{"formula": "Y2V2Si3O12", "sg": "I-42d, tetragonal", "xc": "r2SCAN+U+rVV10", "ΔEf [eV per atom]": -3.21}
{"formula": "Sr3Al2P4", "sg": "C2/c, monoclinic", "xc": "r2SCAN meta-GGA", "density [g/cm^3]": 3.27, "decomposition energy (negative if stable) [meV per atom]": -48, "E_coh per atom [eV per atom]": 4.10}
{"formula": "U8Al23", "sg": "P4/mmm, tetragonal", "case": "spin-unpolarized", "xc": "r2SCAN meta-GGA", "volume [A^3/atom]": 19.3}
{"formula": "ZnHfSiO4F2", "sg": "Pna2_1, orthorhombic", "xc": "r2SCAN meta-GGA", "density [g/cm^3]": 5.83, "decomposition energy (negative if stable) [meV per atom]": 51, "E_coh per atom [eV per atom]": 5.96}
{"formula": "TaNb3O6", "sg": "R-3", "case": "(10-11) surface", "xc": "r2SCAN meta-GGA", "r2SCAN E_ads(CH4, molecular) [eV]": -0.23}
{"formula": "KMoO(PO4)Cl", "sg": "P4/nmm", "xc": "r2SCAN+U", "maximum on-site magnetic moment [μB]": 0.42, "net magnetization [T]": 0.00, "min(E_non-FM) − EFM [meV per magnetic atom]": -2, "measured": "KMoO(PO4)Cl (C2/m): ordered moment = 0.54 μB (for Mo, 1.5 K, neutron powder diffraction)"}
{"formula": "Sc3Pd20Ge6", "sg": "Fm-3m, cubic", "xc": "r2SCAN meta-GGA", "weighted surface energy of the Wulff shape [J m-2]": 1.24, "equilibrium morphology flatness": 1, "elongation ratio of the Wulff shape": 1, "sphericity of the equilibrium crystal shape": 0.92, "formation energy at a particle size of 5 nm [eV per atom]": -0.454}
{"formula": "Lu2ZnSe4", "sg": "R-3m, rhombohedral", "xc": "r2SCAN meta-GGA", "elastic shear modulus [GPa]": 29, "Young's modulus [GPa]": 76}
{"formula": "CeCoSi", "sg": "Pnma", "xc": "r2SCAN meta-GGA", "volume [A^3/atom]": 16.8}
{"formula": "TlAl3Mo3O11(10-10) slab", "sg": "P6_3mc, hexagonal", "xc": "r2SCAN meta-GGA", "surface energy [J m-2]": 1.67}
{"formula": "Zr3Pt4", "sg": "R-3, rhombohedral", "xc": "r2SCAN meta-GGA", "calculated E_gap [eV]": 0.00}
{"formula": "Sn3Ta7O20", "sg": "C2/c, monoclinic", "xc": "r2SCAN meta-GGA", "ΔEf [eV per atom]": -2.74}
{"formula": "TlSe-type thallium indium ditelluride", "xc": "HSE06 hybrid DFT", "calculated minimum direct energy gap [eV]": 1.21, "calculated band gap with SOC [eV]": 0.98, "measured": "band gap = 0.86 eV (indirect)"}
{"formula": "Ba8Ga4HfTiTe2O24", "sg": "C2/m", "xc": "HSE06 hybrid DFT", "calculated E_gap [eV]": 2.77}
{"formula": "Zr2ZnGa5", "sg": "I-4m2, tetragonal", "xc": "r2SCAN meta-GGA", "volume [A^3/atom]": 17.0}
{"formula": "TiGe2O6", "sg": "C2", "case": "neutral O vacancy", "xc": "HSE06 hybrid DFT", "vacancy-induced Δμ_tot [μB]": 0.00}